First-principles data

Q: What does PET-OMAD-S (machine-learned potential) give for tetragonal ZnPbP<sub>2</sub> [I-42d, No. 122]?
A: The cell volume per atom is 23.5 Å3/atom.

Q: What does PBEsol give for double perovskite Ba<sub>2</sub>ScSbO<sub>6</sub>?
A: The cell volume per atom is 13.7 Å3/atom.

Task: estimate the vdW-DF-cx result for NaCuS [P63/mmc].
Answer: cell volume per atom 17.8 Å3/atom

Task: estimate the r2SCAN+SOC result for tetragonal Ta<sub>3</sub>Nb<sub>4</sub> [I4/mmm, No. 139] (under biaxial strain of -1.6% in the (001) plane).
Answer: cell volume per atom 17.8 Å3/atom

Task: estimate the r²SCAN result for cubic Cu<sub>2</sub>O [Pn-3m, No. 224] (ε_[110] = +1.5%, uniaxial).
Answer: cell volume per atom 12.8 Å3/atom
When unstrained Cu2O (Pn-3m) is measured, the volume is 12.97 Å³/atom (diffraction).

Task: estimate the PET-OMat-S (machine-learned potential) result for monoclinic BaHBrCl [Pm, No. 6].
Answer: cell volume per atom 28.0 Å3/atom

Task: estimate the PBEsol result for rhombohedral CaSnSe<sub>2</sub> [R-3m, No. 166].
Answer: cell volume per atom 26.4 Å3/atom

Q: What does SevenNet-l3i5 (machine-learned potential) give for gamma-TiCu (under biaxial strain of +3% in the (110) plane)?
A: The cell volume per atom is 14.8 Å3/atom.
Experiment gives unstrained TiCu (P4/nmm) a volume of 14.22 Å³/atom (diffraction).

Task: estimate the LDA result for monoclinic KSiH<sub>3</sub> [P2<sub>1</sub>/m, No. 11].
Answer: cell volume per atom 13.9 Å3/atom
In the lab, KSiH3 (Pnma) shows a volume of 16.26 Å³/atom (diffraction).

Q: What does PBEsol give for Mg2PbSe4 [I-42m]?
A: The cell volume per atom is 28.3 Å3/atom.

Task: estimate the LDA result for chalcopyrite CuAlSe<sub>2</sub>.
Answer: cell volume per atom 20.7 Å3/atom
Experimentally, CuAlSe2 (I-42d) has a volume of 21.54 Å³/atom (diffraction).

Q: What does rVV10 give for monoclinic VSi<sub>2</sub>I<sub>6</sub> [C2/m, No. 12]?
A: The cell volume per atom is 34.1 Å3/atom.

Q: What does HSE06 give for cubic LuNi<sub>4</sub>Ge [F-43m, No. 216]?
A: The cell volume per atom is 13.2 Å3/atom.

Q: What does r²SCAN give for Li2ScRhO4 [P2/m]?
A: The cell volume per atom is 9.6 Å3/atom.

Task: estimate the HSE06 result for orthorhombic ordered Al<sub>0.6</sub>Ga<sub>0.4</sub>P<sub>0.2</sub>As<sub>0.8</sub> [Imm2, No. 44] (P = 1 GPa).
Answer: cell volume per atom 22.1 Å3/atom

Task: estimate the r²SCAN result for tetragonal PbTe<sub>3</sub> [P4/mmm, No. 123].
Answer: cell volume per atom 33.7 Å3/atom

Task: estimate the r2SCANh result for hexagonal ScInS<sub>2</sub> [P6<sub>3</sub>/mmc, No. 194] (under biaxial strain of -3% in the (0001) plane).
Answer: cell volume per atom 21.5 Å3/atom

Q: What does PET-OMat-S (machine-learned potential) give for tetragonal LaCoNiP<sub>2</sub> [I-4m2, No. 119] (under biaxial strain of +2% in the (001) plane)?
A: The cell volume per atom is 16.0 Å3/atom.

Q: What does CHGNet 0.3.0 (machine-learned potential) give for Heusler Co<sub>2</sub>MnSb [Fm-3m, No. 225] (P = 3 GPa)?
A: The cell volume per atom is 13.3 Å3/atom.

Q: What does PET-OMat-S (machine-learned potential) give for tetragonal MoRu<sub>2</sub> [I4/mmm, No. 139]?
A: The cell volume per atom is 14.5 Å3/atom.

Q: What does r²SCAN give for rhombohedral GeTe (under biaxial strain of -1.6% in the (10-10) plane)?
A: The cell volume per atom is 27.3 Å3/atom.
Experiment gives unstrained GeTe (Fm-3m) a volume of 26.81 Å³/atom (diffraction).

Task: estimate the PBEsol result for tetragonal SiSe<sub>2</sub> [I-42d, No. 122] (P = 3 GPa).
Answer: cell volume per atom 22.8 Å3/atom
Measurements on SiSe2 (Ibam) at ambient pressure find a volume of 28.25 Å³/atom (diffraction).

Q: What does r2SCAN0 give for CuAuZnGeSe4 [I-4]?
A: The cell volume per atom is 22.9 Å3/atom.

Task: estimate the PET-MAD-S 1.6 (machine-learned potential) result for monoclinic Na<sub>2</sub>YBiTe<sub>3</sub>Se [Pm, No. 6].
Answer: cell volume per atom 31.0 Å3/atom